Computed values

| formula | symmetry | experiment | method | remark | result |
|---|---|---|---|---|---|
| Nb2Co2GaAs | I-42d | - | DFT-HSE06 | - | density 8.318 g/cm³; mean distance to the nearest neighbour 2.423 Å; lattice constant a 5.630 Å; lattice constant c 11.29 Å; mean distance from As to its 4 nearest neighbours 2.402 Å |
| Ti6NbMoCo4 | I4/mmm | - | DFT-r2SCAN | - | density 7.005 g/cm³; mean distance to the nearest neighbour 2.609 Å; lattice constant a 4.294 Å; lattice constant c 18.30 Å; mean distance from Mo to its 8 nearest neighbours 2.718 Å; mean distance from Nb to its 8 nearest neighbours 2.718 Å |
| beta-ruthenium tetraphosphide | P-1 | density 4.84 g/cm³ (h (triclinic), 298 K, X-ray density), a = 4.713 Å (diffraction, on the paper's own axes) | DFT-r2SCAN | - | density 4.802 g/cm³; mean distance to the nearest neighbour 2.207 Å; lattice constant a 4.726 Å; lattice constant b 7.163 Å; lattice constant c 7.539 Å; mean distance from Ru to its 6 nearest neighbours 2.376 Å |
| HfZr2TiS2O6 | C2 | - | DFT-HSE06 | - | density 4.750 g/cm³; mean distance to the nearest neighbour 2.012 Å; lattice constant a 6.322 Å; lattice constant b 10.31 Å; lattice constant c 6.287 Å; β of the conventional cell 103.8 ° |
| strontium niobium oxide (Sr3Nb2O8) | R-3m | - | DFT-HSE06 | - | density 4.665 g/cm³; mean distance to the nearest neighbour 1.978 Å; lattice constant a 5.963 Å; lattice constant c 20.00 Å; mean distance from Nb to its 4 nearest neighbours 1.836 Å |
| Y2Ni6Al3Tl | C2/m | - | DFT-r2SCAN | - | density 7.311 g/cm³; mean distance to the nearest neighbour 2.514 Å; lattice constant a 9.923 Å; lattice constant b 8.161 Å; lattice constant c 5.298 Å; β of the conventional cell 120.3 ° |
| Cu2InSb | Pmc21 | - | DFT-PBEsol | - | density 8.483 g/cm³; mean distance to the nearest neighbour 2.593 Å; lattice constant a 4.083 Å; lattice constant b 5.187 Å; lattice constant c 6.723 Å; mean distance from Sb to its 7 nearest neighbours 2.795 Å |
| barium strontium oxide (BaSr3O8) | Pmm2 | - | DFT-PBEsol | - | density 4.056 g/cm³; mean distance to the nearest neighbour 1.829 Å; lattice constant a 4.966 Å; lattice constant b 5.340 Å; lattice constant c 8.155 Å; mean distance from Sr to its 8 nearest neighbours 2.559 Å |
| Zn2SnPbAs2Sb2 | C2 | - | DFT-r2SCAN | - | density 6.073 g/cm³; mean distance to the nearest neighbour 2.578 Å; lattice constant a 8.639 Å; lattice constant b 12.39 Å; lattice constant c 6.122 Å; β of the conventional cell 134.8 ° |
| Ta-V-Mo compound Ta2V3Mo | R-3m | - | DFT-r2SCAN | - | density 10.96 g/cm³; mean distance to the nearest neighbour 2.674 Å; lattice constant a 5.098 Å; lattice constant c 12.33 Å; mean distance from V to its 6 nearest neighbours 2.542 Å; mean distance from Mo to its 6 nearest neighbours 2.528 Å |
| Mn3Si (trimanganese silicide) | Fm-3m | density 6.71 g/cm³ (low temperature form, pycnometry) | DFT-r2SCAN | doubtful | density 7.406 g/cm³ |
| Ca2Rh2Fe2AsP3 | C2 | - | DFT-PBEsol | - | density 6.151 g/cm³; mean distance to the nearest neighbour 2.435 Å; lattice constant a 5.550 Å; lattice constant b 9.897 Å; lattice constant c 5.558 Å; β of the conventional cell 90.18 ° |
| Zn2SnGeW2O12 | P-3 | - | DFT-PBEsol | - | density 7.626 g/cm³; mean distance to the nearest neighbour 1.933 Å; lattice constant a 5.006 Å; lattice constant c 8.848 Å; mean distance from Sn to its 6 nearest neighbours 2.077 Å; mean distance from Ge to its 6 nearest neighbours 1.910 Å |
| Au-Cu-Mg-Zn compound AuCu4MgZn3 | Fmm2 | - | DFT-r2SCAN | - | density 9.125 g/cm³; mean distance to the nearest neighbour 2.573 Å; lattice constant a 3.791 Å; lattice constant b 11.28 Å; lattice constant c 11.43 Å; mean distance from Zn to its 12 nearest neighbours 2.685 Å |
| BiSbSi2O7 | C2 | - | DFT-HSE06 | - | density 5.522 g/cm³; mean distance to the nearest neighbour 1.728 Å; lattice constant a 6.981 Å; lattice constant b 9.394 Å; lattice constant c 4.644 Å; β of the conventional cell 99.82 ° |
| SbP3S6 | Pmc2_1 | - | r2SCAN+D3(BJ) | - | density 3.130 g/cm³; mean distance to the nearest neighbour 2.205 Å; lattice constant a 3.439 Å; lattice constant b 11.17 Å; lattice constant c 11.24 Å; mean distance from Sb to its 3 nearest neighbours 2.612 Å |
| Te2SeSO8 | Cm | - | DFT-HSE06 | - | density 4.384 g/cm³; mean distance to the nearest neighbour 1.703 Å; lattice constant a 13.15 Å; lattice constant b 6.638 Å; lattice constant c 4.515 Å; β of the conventional cell 108.2 ° |
| Sr4Te3Se5 | P1 | - | DFT-r2SCAN | - | density 4.832 g/cm³; mean distance to the nearest neighbour 2.790 Å; lattice constant a 4.892 Å; lattice constant b 9.126 Å; lattice constant c 9.623 Å; mean distance from Se to its nearest neighbour 2.560 Å |
| Sb2Te2SeS | P-1 | - | DFT-PBEsol | - | density 5.893 g/cm³; mean distance to the nearest neighbour 2.615 Å; lattice constant a 7.314 Å; lattice constant b 7.550 Å; lattice constant c 7.769 Å; mean distance from Se to its 3 nearest neighbours 2.793 Å |
| AlInSi2S6 | P312 | - | HSE06+D3 | - | density 3.079 g/cm³; mean distance to the nearest neighbour 2.215 Å; lattice constant a 6.049 Å; lattice constant c 6.643 Å; mean distance from In to its 6 nearest neighbours 2.640 Å; mean distance from Al to its 6 nearest neighbours 2.474 Å |
| La3YRu4Pb4Si4 | Cm | - | DFT-r2SCAN | - | density 8.702 g/cm³; mean distance to the nearest neighbour 2.628 Å; lattice constant a 9.079 Å; lattice constant b 8.755 Å; lattice constant c 9.336 Å; β of the conventional cell 107.8 ° |
| KRbTiBrCl5 | Imm2 | - | DFT-HSE06 | - | density 2.721 g/cm³; mean distance to the nearest neighbour 2.630 Å; lattice constant a 7.134 Å; lattice constant b 7.178 Å; lattice constant c 10.24 Å; mean distance from Rb to its 12 nearest neighbours 3.597 Å |
| SrScAgSSe2 | Cmcm | - | DFT-r2SCAN | - | density 5.154 g/cm³; mean distance to the nearest neighbour 2.646 Å; lattice constant a 4.055 Å; lattice constant b 13.47 Å; lattice constant c 10.16 Å; mean distance from Sc to its 6 nearest neighbours 2.779 Å |
| Zr-Ag-Zn-Ga compound Zr12Ag2ZnGa | Fm-3 | - | DFT-r2SCAN | - | density 7.148 g/cm³; mean distance to the nearest neighbour 2.837 Å; lattice constant a 11.03 Å; mean distance from Ga to its 12 nearest neighbours 3.082 Å; mean distance from Zn to its 12 nearest neighbours 3.084 Å |
| Ba6Mg6AsP5H6 | P31m | - | DFT-HSE06 | - | density 3.920 g/cm³; mean distance to the nearest neighbour 2.258 Å; lattice constant a 7.657 Å; lattice constant c 10.06 Å; mean distance from As to its 3 nearest neighbours 2.631 Å; mean distance from P to its 3 nearest neighbours 2.569 Å |
| BiSbSSe2 | Cm | - | rev-vdW-DF2 | - | density 6.362 g/cm³; mean distance to the nearest neighbour 2.785 Å; lattice constant a 19.08 Å; lattice constant b 4.065 Å; lattice constant c 7.065 Å; β of the conventional cell 97.09 ° |
| Ti2Cr2Al7Ga5 | I-42m | - | DFT-PBEsol | - | density 5.179 g/cm³; mean distance to the nearest neighbour 2.660 Å; lattice constant a 5.325 Å; lattice constant c 16.67 Å; mean distance from Al to its 12 nearest neighbours 2.755 Å; mean distance from Ga to its 12 nearest neighbours 2.767 Å |
| WB4 (tungsten tetraboride) | Immm | WB4 (P63/mmc): density 10.158 g/cm³ | DFT-r2SCAN | - | density 8.836 g/cm³; mean distance to the nearest neighbour 1.871 Å; lattice constant a 2.974 Å; lattice constant b 4.971 Å; lattice constant c 5.774 Å; mean distance from W to its 12 nearest neighbours 2.282 Å |
| Cu4ScInAl2S4Se4 | C2 | - | DFT-HSE06 | - | density 4.391 g/cm³; mean distance to the nearest neighbour 2.343 Å; lattice constant a 7.905 Å; lattice constant b 11.16 Å; lattice constant c 7.816 Å; β of the conventional cell 90.53 ° |
| Sr2Pb4Te3Se3 | C2/m | - | DFT-HSE06 | - | density 6.850 g/cm³; mean distance to the nearest neighbour 3.127 Å; lattice constant a 7.840 Å; lattice constant b 13.59 Å; lattice constant c 7.816 Å; β of the conventional cell 109.1 ° |
| Co-Al-Ga compound Co2AlGa3 | Pn-3m | - | DFT-r2SCAN | - | density 6.699 g/cm³; mean distance to the nearest neighbour 2.424 Å; lattice constant a 5.599 Å; mean distance from Al to its 4 nearest neighbours 2.424 Å; mean distance from Ga to its 4 nearest neighbours 2.424 Å |
| KSeO4F | P-1 | - | DFT-PBEsol | - | density 2.949 g/cm³; mean distance to the nearest neighbour 1.744 Å; lattice constant a 5.449 Å; lattice constant b 5.954 Å; lattice constant c 7.524 Å; mean distance from K to its 9 nearest neighbours 2.922 Å |